With DFT (r2SCAN), we obtain for the (212) surface of Ni2GeP in Pbcm (no spin) a surface formation energy of 1.33 J m-2.
Calculations on Cs2Na2B10O17 in C2/c with r2SCAN+rVV10, at 300 K with vibrations yield a r2SCAN volume at 300 K including vibrational effects of 12.15 A^3/atom. As measured, it has a volume of 12.22 Å³/atom (diffraction).
With r2SCAN+rVV10, we obtain for Ag2CdSnTe4 in I-42m an average volume per atom of 33.4 A^3/atom.
Calculations on Ca3AsBr3 in Pm-3m with DFT (r2SCAN) yield a magnetization M of 0.00 μ_B/atom.
Calculations on InSe3 in P1 with a photovoltaic cell's simulation (drift-diffusion, with HSE06's gap and AMSET on r2SCAN's bands) yield a power conversion efficiency under 638 nm laser illumination of 32.9 %, a J–V curve fill factor at a laser wavelength of 638 nm of 75 %, an I_sc per watt of incident laser power at 638 nm of 480 mA/W and an open-circuit voltage under 638 nm laser illumination of 0.92 V.
Calculations on Sr2Te3 in P-1 with diffusion Monte Carlo on cohesion (with LDA's fixed nodes) yield a diffusion Monte Carlo cohesive energy of 3.67 eV/atom.
With DFT (r2SCAN), we obtain for Cd2TiO4 in P4322 a magnetization M of 0.00 μ_B/atom.
Calculations on TlHgSbTe3 in Cmc21 with G0W0@r2SCAN, before the exciton yield a calculated G0W0 band gap without excitonic effects of 0.67 eV.
With DFT (r2SCAN), we obtain for KSbO3 in R-3 a shear modulus μ of 36.9 GPa and a modulus of elasticity in tension of 95.5 GPa.
Calculations on Bi2S6O21 in P-1 with r2SCAN+rVV10 yield a B_0 of 37 GPa.
With DFT (r2SCAN), we obtain for BaCoF4 in Cmc21 an average volume per atom of 14.8 A^3/atom. Experimentally, it has a volume of 15.02 Å³/atom (diffraction).
Calculations on CsCl-type CaCd with r2SCAN+rVV10 yield an average volume per atom of 27.3 A^3/atom.
With hybrid DFT (HSE06), we obtain for BaCa2Br6 in P-31m a calculated minimum direct band gap of 5.93 eV and a calculated E_g (with SOC) of 5.81 eV.
With hybrid DFT (HSE06), we obtain for brannerite-type MgV2O6 a calculated band gap E_g of 4.16 eV.
Calculations on YBi(PO4)2 in I-4m2 with DFT (r2SCAN) yield a B_0 of 138 GPa.
With DFT (r2SCAN), we obtain for SrRuSi in P4/nmm a theoretical density of 4.71 g/cm³, a decomposition energy ΔE_d (compound minus competing phases) of -17 meV/atom, a cohesive energy (E_coh) of 4.90 eV/atom and a density of states at the Fermi energy of 0.28 per eV per atom.
Calculations on the (3 1 -1) surface plane of RbLiMoO4 in Cc with DFT (r2SCAN) yield a surface formation energy of 0.36 J m-2.
With the RPA on formation and cohesion (on r2SCAN's orbitals), we obtain for ilmenite-type MgTiO3 (remark: from hcp Ti) a RPA energy of formation ΔE_f of -3.19 eV/atom. In the lab, it shows a formation enthalpy of -1573 kJ/mol (geikielite, rhombohedral, 298 K).
Calculations on Sr2CdAs2 in Cmc21 with DFT-PBEsol yield an average volume per atom of 28.0 A^3/atom. Experiment gives it a volume of 28.52 Å³/atom (150 K, diffraction).
With DFT (r2SCAN), we obtain for the (100) surface of TlAsO2 in Cc a surface formation energy of 0.11 J m-2.
With r2SCAN+DMFT at 600 K with a fixed double counting, paramagnetic, we obtain for half-Heusler MnNiSb in F-43m (double counting: fixed, kelvin: 600) a paramagnetic DMFT band gap of 0.0 eV, a maximum persistent local magnetic moment along one axis in the paramagnetic state (DMFT) of 3.73 μ_B and a largest equal-time local moment along one axis in DMFT of 3.86 μ_B. When MnNiSb (C1_b half-Heusler, F-43m) is measured, the band gap is 0 eV (metallic, no gap).
Calculations on Mn3RhAs4 in Pm with DFT (r2SCAN) yield a maximum magnetic moment on an individual atom of 3.18 μ_B and a magnetisation μ_0M of 0.74 T.
With DFT (r2SCAN), we obtain for CoTe in P63/mmc a maximum magnetic moment on an individual atom of 1.53 μ_B, a magnetisation μ_0M of 0.00 T, an absolute spin polarisation at the Fermi level of 0.00 % and a ferromagnetic stabilization energy relative to the lowest competing magnetic order of -10 meV per magnetic atom.
Calculations on S4N2 in P42nm with the RPA on formation and cohesion (on r2SCAN's orbitals) yield a RPA energy of formation ΔE_f of 0.55 eV/atom and an E_coh (RPA) of 2.87 eV/atom.